gallium telluride (GaTe), nanosheet by GLLB-SC -> computed electronic band gap 2.2 eV
NiAs-type CrSb in P63/mmc by DFT-PBE -> N(E) within ~0.2 eV of EF 0.563 states/eV per atom, spin polarization around the Fermi energy 30.69 %, largest on-site spin moment 2.798 μB; vs experiment: ordered moment 2.7 μB (B8_1 (NiAs type), for Cr, given as 2S, below Neel point, neutron diffraction)
monoclinic cesium germanium iodide (CsGeI3) in No. 11 by SCAN -> computed electronic band gap 2.6 eV; vs experiment: CsGeI3 (phase not stated): band gap 1.6 eV (298 K, direct, p-type, approximate)
Ni in I4/mmm by TPSS -> net spin moment 0.0 μ_B/atom; vs experiment: Ni (Fm-3m): saturation moment per atom 0.616 μB (near 0 K)
CsCl-type MgPd in No. 221 by SCAN -> B0 114 GPa
ferroelectric lithium niobate, uniaxial strain ∥ [11-20]: +2.4%, transverse dimensions constant by DFT (LDA) -> computed electronic band gap 3.4 eV; vs experiment: unstrained LiNbO3 (R3c): optical gap 3.81 eV (optical absorption)
zinc-blende silicon carbide by SCAN (remark: doubtful: it includes the strain energy of another functional's geometry) -> ΔEf -0.3 eV per atom; vs experiment: formation enthalpy -62.7 kJ/mol, or -0.325 eV/atom (3C, 298 K)
trigonal PbCdS2 in No. 156, at 2 GPa by revPBE -> computed electronic band gap 1.3 eV